Formula & Space group & experimental value & Theory & Result \\
\hline
Mn2InCr3Se8 & R-3m & - & Boltzmann equation in r²SCAN & share of the lattice thermal conductivity that is tunnelling between modes at 300 K by the Boltzmann equation in r2SCAN 2.45 %; mean width of the phonons, as a share of their frequency, in r2SCAN at 300 K 0.9 % \\
CHf$_{2}$N$_{4}$ & P-3m1, trigonal & - & Boltzmann equation in r²SCAN & share of the lattice thermal conductivity that is tunnelling between modes at 300 K by the Boltzmann equation in r2SCAN 5.78 %; ratio of the best direction's lattice thermal conductivity to the worst's at 300 K by the Boltzmann equation in r2SCAN 1.18; lattice thermal conductivity in r2SCAN at 300 K in the worst direction 3.21 W/(m K); mean width of the phonons, as a share of their frequency, at 300 K by the Boltzmann equation in r2SCAN 3.70 %; mean lattice thermal conductivity at 300 K by the Boltzmann equation in r2SCAN 3.59 W/(m K) \\
InS$_{6}$Y$_{3}$ & Pnnm, orthorhombic & - & Boltzmann equation in r²SCAN & share of the lattice thermal conductivity that is tunnelling between modes at 300 K by the Boltzmann equation in r2SCAN 23.42 %; ratio of the best direction's lattice thermal conductivity to the worst's at 300 K by the Boltzmann equation in r2SCAN 2.60; lattice thermal conductivity in r2SCAN at 300 K in the worst direction 1.03 W/(m K); mean width of the phonons, as a share of their frequency, at 300 K by the Boltzmann equation in r2SCAN 2.72 %; mean lattice thermal conductivity at 300 K by the Boltzmann equation in r2SCAN 1.61 W/(m K) \\
InLu$_{3}$S$_{6}$ & Cmc2$_{1}$, orthorhombic & - & Boltzmann equation in r²SCAN+rVV10 & share of the lattice thermal conductivity that is tunnelling between modes at 300 K by the Boltzmann equation in r2SCAN 7.54 %; ratio of the lattice thermal conductivity in r2SCAN with dispersion forces at 300 K in the best direction to that in the worst 1.54; lattice thermal conductivity in r2SCAN with dispersion forces at 300 K in the worst direction 2.20 W/(m K); mean width of the phonons, as a share of their frequency, in r2SCAN with dispersion forces at 300 K 1.8 %; mean lattice thermal conductivity at 300 K by the Boltzmann equation in r2SCAN 2.78 W/(m K) \\
O$_{3}$PbSn & R-3, rhombohedral & - & Boltzmann equation in r²SCAN+rVV10 & share of the lattice thermal conductivity that is tunnelling between modes at 300 K by the Boltzmann equation in r2SCAN 2.28 %; ratio of the best direction's lattice thermal conductivity to the worst's at 300 K by the Boltzmann equation in r2SCAN 6.35; lattice thermal conductivity in its worst direction at 300 K by the Boltzmann equation in r2SCAN 1.87 W/(m K); mean width of the phonons, as a share of their frequency, at 300 K by the Boltzmann equation in r2SCAN 1.29 %; mean lattice thermal conductivity at 300 K by the Boltzmann equation in r2SCAN 8.54 W/(m K) \\
AgIn3As2Te2 & P-4m2 & - & Boltzmann equation in r²SCAN+rVV10 & share of the lattice thermal conductivity that is tunnelling between modes at 300 K by the Boltzmann equation in r2SCAN 4.00 %; mean width of the phonons, as a share of their frequency, in r2SCAN with dispersion forces at 300 K 3.5 % \\
ordered Mg$_{0.5}$Cd$_{0.5}$Te & P-4m2, tetragonal & - & Boltzmann equation in r²SCAN & share of the lattice thermal conductivity that is tunnelling between modes at 300 K by the Boltzmann equation in r2SCAN 0.71 %; ratio of the best direction's lattice thermal conductivity to the worst's at 300 K by the Boltzmann equation in r2SCAN 1.16; lattice thermal conductivity in its worst direction at 300 K by the Boltzmann equation in r2SCAN 5.35 W/(m K); mean width of the phonons, as a share of their frequency, at 300 K by the Boltzmann equation in r2SCAN 1.18 %; mean lattice thermal conductivity at 300 K by the Boltzmann equation in r2SCAN 5.92 W/(m K); mean lattice thermal conductivity in r2SCAN at 300 K in grains of 20 nm 1.53 W/(m K) \\
monazite-type O$_{4}$PY & - & O4PY (I41/amd): thermal conductivity = 12.02 W/(m K) (polycrystal, 98% dense, 293 K, from thermal diffusivity and specific heat) & Boltzmann equation in r²SCAN & share of the lattice thermal conductivity that is tunnelling between modes at 300 K by the Boltzmann equation in r2SCAN 11.50 %; ratio of the best direction's lattice thermal conductivity to the worst's at 300 K by the Boltzmann equation in r2SCAN 1.18; lattice thermal conductivity in its worst direction at 300 K by the Boltzmann equation in r2SCAN 3.36 W/(m K); mean width of the phonons, as a share of their frequency, at 300 K by the Boltzmann equation in r2SCAN 1.77 %; mean lattice thermal conductivity in r2SCAN at 300 K 3.71 W/(m K) \\
MnS$_{4}$Y$_{2}$ & Cmc2$_{1}$, orthorhombic & - & Boltzmann equation in r²SCAN & share of the lattice thermal conductivity that is tunnelling between modes at 300 K by the Boltzmann equation in r2SCAN 13.68 %; mean width of the phonons, as a share of their frequency, at 300 K by the Boltzmann equation in r2SCAN 3.44 % \\
Ga$_{2}$SiTe & I-42d, tetragonal & - & Boltzmann equation in r²SCAN+rVV10 & share of the lattice thermal conductivity that is tunnelling between modes at 300 K by the Boltzmann equation in r2SCAN 0.82 %; ratio of the best direction's lattice thermal conductivity to the worst's at 300 K by the Boltzmann equation in r2SCAN 1.15; lattice thermal conductivity in its worst direction at 300 K by the Boltzmann equation in r2SCAN 11.11 W/(m K); mean width of the phonons, as a share of their frequency, at 300 K by the Boltzmann equation in r2SCAN 0.59 %; mean lattice thermal conductivity at 300 K by the Boltzmann equation in r2SCAN 12.22 W/(m K); mean lattice thermal conductivity in r2SCAN with dispersion forces at 300 K in grains of 20 nm 2.678 W/(m K) \\
ordered ZnGeAs$_{1.5}$P$_{0.5}$ & C2, monoclinic & - & Boltzmann equation in r²SCAN & share of the lattice thermal conductivity that is tunnelling between modes at 300 K by the Boltzmann equation in r2SCAN 0.00 %; ratio of the lattice thermal conductivity in r2SCAN at 300 K in the best direction to that in the worst 1.07; lattice thermal conductivity in r2SCAN at 300 K in the worst direction 18.47 W/(m K); mean width of the phonons, as a share of their frequency, in r2SCAN at 300 K 0.8 %; mean lattice thermal conductivity at 300 K by the Boltzmann equation in r2SCAN 19.16 W/(m K) \\
scheelite GeO$_{4}$Th & - & - & Boltzmann equation in r²SCAN & share of the lattice thermal conductivity that is tunnelling between modes at 300 K by the Boltzmann equation in r2SCAN 3.22 %; ratio of the best direction's lattice thermal conductivity to the worst's at 300 K by the Boltzmann equation in r2SCAN 1.22; lattice thermal conductivity in its worst direction at 300 K by the Boltzmann equation in r2SCAN 7.54 W/(m K); mean width of the phonons, as a share of their frequency, at 300 K by the Boltzmann equation in r2SCAN 1.28 %; mean lattice thermal conductivity in r2SCAN at 300 K 8.66 W/(m K) \\
chalcopyrite CuAlS2 & I-42d & - & Boltzmann equation in r²SCAN & share of the lattice thermal conductivity that is tunnelling between modes at 300 K by the Boltzmann equation in r2SCAN 1.81 %; ratio of the best direction's lattice thermal conductivity to the worst's at 300 K by the Boltzmann equation in r2SCAN 1.03; lattice thermal conductivity in its worst direction at 300 K by the Boltzmann equation in r2SCAN 6.90 W/(m K); mean width of the phonons, as a share of their frequency, at 300 K by the Boltzmann equation in r2SCAN 2.39 %; mean lattice thermal conductivity in r2SCAN at 300 K 7.05 W/(m K) \\
Ge$_{4}$O$_{9}$Sr & P321, trigonal & - & Boltzmann equation in r²SCAN & share of the lattice thermal conductivity that is tunnelling between modes at 300 K by the Boltzmann equation in r2SCAN 29.26 %; mean width of the phonons, as a share of their frequency, at 300 K by the Boltzmann equation in r2SCAN 2.09 % \\
O$_{6}$SrTeZr & P312, trigonal & - & Boltzmann equation in r²SCAN & share of the lattice thermal conductivity that is tunnelling between modes at 300 K by the Boltzmann equation in r2SCAN 2.97 %; ratio of the best direction's lattice thermal conductivity to the worst's at 300 K by the Boltzmann equation in r2SCAN 1.76; lattice thermal conductivity in its worst direction at 300 K by the Boltzmann equation in r2SCAN 3.43 W/(m K); mean width of the phonons, as a share of their frequency, at 300 K by the Boltzmann equation in r2SCAN 1.47 %; mean lattice thermal conductivity at 300 K by the Boltzmann equation in r2SCAN 5.18 W/(m K); mean lattice thermal conductivity in r2SCAN at 300 K in grains of 20 nm 2.38 W/(m K) \\
tetragonal AgGaS$_{2}$ & - & thermal conductivity = 1.4 W/(m K) (chalcopyrite) & Boltzmann equation in r²SCAN & share of the lattice thermal conductivity that is tunnelling between modes at 300 K by the Boltzmann equation in r2SCAN 11.72 %; ratio of the best direction's lattice thermal conductivity to the worst's at 300 K by the Boltzmann equation in r2SCAN 1.14; lattice thermal conductivity in its worst direction at 300 K by the Boltzmann equation in r2SCAN 0.94 W/(m K); mean width of the phonons, as a share of their frequency, at 300 K by the Boltzmann equation in r2SCAN 3.57 %; mean lattice thermal conductivity at 300 K by the Boltzmann equation in r2SCAN 1.03 W/(m K) \\